CoNiGa2 (Fm-3m) was studied in r2SCAN+rVV10, where its heat of formation equals -0.30 eV atom⁻¹.
Within SCAN, La2RuIrO7 (Imma, No. 74) is found to have a heat of formation of -2.33 eV atom⁻¹.
Within PBE0, thulium orthoborate (P-62c, No. 190) is found to have a heat of formation of -3.23 eV atom⁻¹.
Within r2SCAN+U, BaCu2O4 (I4_1/a, No. 88) is found to have a heat of formation of -1.38 eV atom⁻¹.
Within DFT-HSE06, iron(IV) fluoride (I4_1/a, No. 88) is found to have a heat of formation of -2.07 eV atom⁻¹.
Within DFT-HSE06, CaTa2O4 (Pbcm, No. 57) is found to have a heat of formation of -2.76 eV atom⁻¹.
Within DFT-r2SCAN, spinel MgNi2O4 is found to have a heat of formation of -1.60 eV atom⁻¹.
Within DFT-r2SCAN, hexagonal ReB2 (P63/mmc) is found to have a heat of formation of -0.46 eV atom⁻¹.
HfMo2 (Fd-3m) was studied in DFT-r2SCAN, where its heat of formation equals -0.17 eV atom⁻¹. Experiment gives it a formation enthalpy of -19.2 kJ/mol (powder, high-temperature direct synthesis calorimetry).
Within DFT-r2SCAN, eta-trimanganese dinitride is found to have a heat of formation of -0.58 eV atom⁻¹. In the lab, Mn3N2 (I4/mmm) shows a formation enthalpy of -204.2 kJ/mol (tetragonal).
NbFeRuAl (P4/nmm, No. 129) was studied in DFT-r2SCAN, where its heat of formation equals -0.47 eV atom⁻¹.
Sn8Si4TeSe5S10 (P1) was studied in r2SCAN+rVV10, where its heat of formation equals -0.55 eV atom⁻¹.
Ag4Br (Cmcm) was studied in rev-vdW-DF2, where its heat of formation equals -0.08 eV atom⁻¹.
Within DFT-r2SCAN, RbNaMgCl4 (Pnma, No. 62) is found to have a heat of formation of -2.15 eV atom⁻¹.
MoB2S4 (P-6m2) was studied in r2SCAN+rVV10, where its heat of formation equals -0.68 eV atom⁻¹.
Si15C16P (I-43m, No. 217) was studied in DFT-r2SCAN, where its heat of formation equals -0.25 eV atom⁻¹.